Calculated properties

## tetragonal Lu₂ScInN (P4/mmm)
PBEsol results
V/N: 19.0 Å³/atom

## orthorhombic Ca₃Zn₃Hg (Imm2)
HISS results
V/N: 26.2 Å³/atom

## cubic Pd₃Cd₇ (Im-3m)
SevenNet-l3i5 (machine-learned potential) results
V/N: 21.8 Å³/atom

## rhombohedral In₄AlN₄As (R3m), +1.2% uniaxial deformation along [0001]
PET-OMat-S (machine-learned potential) results
V/N: 17.0 Å³/atom

## cubic Cu₃NiTe₄ (P-43m)
r²SCAN+rVV10 results
V/N: 23.1 Å³/atom

## monoclinic Pb₂BiTaO₆ (C2/m)
PBEsol results
V/N: 14.9 Å³/atom

## C5H5BrClN (Pca21), at 1.5 GPa
HSE06+D3(BJ) results
V/N: 11.4 Å³/atom
lab value: C5H5BrClN (Pca21) at ambient pressure: volume 12.89 Å³/atom (297 K, diffraction)

## rhombohedral Mg₂HfBiO₆ (R3)
r2SCAN results
V/N: 11.9 Å³/atom

## monoclinic W₂Pt₂AlCu (P2₁/m)
r2SCAN results
V/N: 14.7 Å³/atom

## PbHg2ZnTe4 (R3m)
HSE06 results
V/N: 36.4 Å³/atom

## Ba2ZnAl (Imm2), -1.5% biaxial strain in the (100) plane
optB88-vdW results
V/N: 32.6 Å³/atom

## cubic Mg₆MnO₈ (Fm-3m)
MACE-MPA-0 (machine-learned potential) results
V/N: 10.3 Å³/atom

## orthorhombic V₂WMoS₈ (Imm2)
LDA results
remark: doubtful
V/N: 16.3 Å³/atom

## monoclinic TaNbAsP (Cm)
PET-MAD-S 1.6 (machine-learned potential) results
V/N: 16.7 Å³/atom

## trigonal Y₂Pt₄PbGa (P-31m)
SevenNet-l3i5 (machine-learned potential) results
V/N: 20.4 Å³/atom

## tetragonal AlSr₂NbO₆ (P4/mmm), P4/mmm atomic arrangement with 67% mixed pairs
r2SCAN results
V/N: 11.9 Å³/atom

## orthorhombic TaCuTe₅ (Cmcm)
BEEF-vdW results
V/N: 29.5 Å³/atom

## orthorhombic Ta₆MoCo₅ (Immm)
r2SCAN results
remark: not the ground state
V/N: 14.9 Å³/atom

## trigonal BaCuO₆I (P312)
r2SCAN results
V/N: 14.9 Å³/atom

## triclinic Ti₄Se₆TeS (P1)
r²SCAN+D3(BJ) results
V/N: 22.3 Å³/atom

## CrCo4Ga3 (P4/mmm), at 8 GPa
PET-OMat-S (machine-learned potential) results
V/N: 11.4 Å³/atom

## cubic Sr₂ZrTaO₆ (Fm-3m), -0.5% uniaxial deformation along [110]
PBEsol results
V/N: 13.5 Å³/atom

## monoclinic Cu₂GaAlS₄ (C2)
MACE-MPA-0 (machine-learned potential) results
V/N: 19.0 Å³/atom

## rhombohedral ordered HgS₀.₅Se₀.₅ (R3m), R3m atomic arrangement with 25% mixed pairs
PBEsol results
V/N: 27.2 Å³/atom

## Sr2Nb2O7 (Cmc21), -2.4% uniaxial strain along [001]
r2SCAN results
V/N: 13.8 Å³/atom
lab value: unstrained Sr2Nb2O7 (Cmc21): volume 13.58 Å³/atom (diffraction)

## tetragonal LuHgSn₂ (P4/nmm)
PET-OMAD-S (machine-learned potential) results
V/N: 23.4 Å³/atom

## ZrTiIr4Cu2 (P4/mmm), +1% biaxial strain in the (100) plane
MACE-MPA-0 (machine-learned potential) results
V/N: 14.8 Å³/atom

## orthorhombic Nb₆Mo₅Ti (Immm)
PBEsol results
V/N: 16.3 Å³/atom

## SiO2 (Fd-3m), +3% uniaxial strain along [111]
r2SCAN results
V/N: 17.1 Å³/atom
lab value: unstrained SiO2 (Fd-3m): volume 15.04 Å³/atom (diffraction)

## orthorhombic SbPOCl₈ (Pnma)
r²SCAN+D3(BJ) results
V/N: 26.1 Å³/atom
lab value: volume 26.86 Å³/atom (diffraction)

## monoclinic KLiCd₃O₄ (Cm)
PBEsol results
V/N: 15.0 Å³/atom

## Ni5In2 (Cccm), -1.5% biaxial strain in the (001) plane
r2SCAN results
V/N: 13.1 Å³/atom